At the r2SCAN+rVV10 level, γ-lithium thiophosphate shows a V/N of 19.4 Å3/atom. According to DFT-r2SCAN, Sn2Pr [Cmmm] has a V/N of 28.6 Å3/atom. Experiment gives Al4C3 (R3m) a volume of 11.39 Å³/atom (diffraction). According to DFT-HSE06, aluminum carbide (Al4C3) [P6_3mc] has a V/N of 11.4 Å3/atom. According to DFT-r2SCAN, CaSr3O4 [Pm-3m] has a V/N of 16.4 Å3/atom. At the r2SCAN+U+rVV10 level, NbCrO5 [P4/n] shows a V/N of 12.7 Å3/atom. According to r2SCAN+rVV10, Sb4As2Se3 [C2/m] has a V/N of 27.7 Å3/atom. According to DFT-r2SCAN, ThCrN2 [P4/nmm] has a V/N of 13.3 Å3/atom. According to HSE06+D3, Pb2SrO3 [Pnma] has a V/N of 19.6 Å3/atom. At the DFT-r2SCAN level, Pd8Fe3 [C2/m] shows a V/N of 14.4 Å3/atom. At the HSE06+D3 level, PtK2O2 [Immm] shows a V/N of 16.3 Å3/atom. According to r2SCAN+rVV10, MgCu2GeTe4 [I-4] has a V/N of 28.0 Å3/atom. When Cu2O(SO4) (C2/m) is measured, the volume is 11.94 Å³/atom (diffraction). At the DFT-r2SCAN level, dolerophanite (copper oxysulfate) shows a V/N of 11.9 Å3/atom. As measured, K3SnTe3 (P21/c) has a volume of 40.08 Å³/atom (diffraction). According to r2SCAN+rVV10, K3SnTe3 [P21/c] has a V/N of 39.5 Å3/atom. When KYW2O8 (C2/c) is measured, the volume is 13.10 Å³/atom (diffraction). At the DFT-HSE06 level, KYW2O8 [C2/m] shows a V/N of 13.3 Å3/atom. At the DFT-HSE06 level, Sc2OSe2 [C2/m] shows a V/N of 20.3 Å3/atom. At the DFT-r2SCAN level, Pd4Li3Sb [I4/mmm] shows a V/N of 14.4 Å3/atom. According to r2SCAN+rVV10, Ba2Cd3Bi4 [Cmce] has a V/N of 31.5 Å3/atom. According to DFT-r2SCAN, Co7Pd [P-6m2] has a V/N of 11.3 Å3/atom. According to r2SCAN+U+rVV10, Mo2CaO4 [Fd-3m] has a V/N of 13.5 Å3/atom. As measured, LiScSiO4 (Pnma) has a volume of 10.70 Å³/atom (diffraction). According to r2SCAN+rVV10, LiScSiO4 [Pnma] has a V/N of 10.6 Å3/atom. At the DFT-r2SCAN level, Zn2Ti4N [Fd-3m] shows a V/N of 13.8 Å3/atom. According to DFT-r2SCAN, PrTiN2 [Pmmn] has a V/N of 13.7 Å3/atom. At the optB88-vdW level, VAgOF4 [P2_1/c] shows a V/N of 13.2 Å3/atom. At the DFT-r2SCAN level, Ag4Sc5Si6 [Immm] shows a V/N of 17.6 Å3/atom.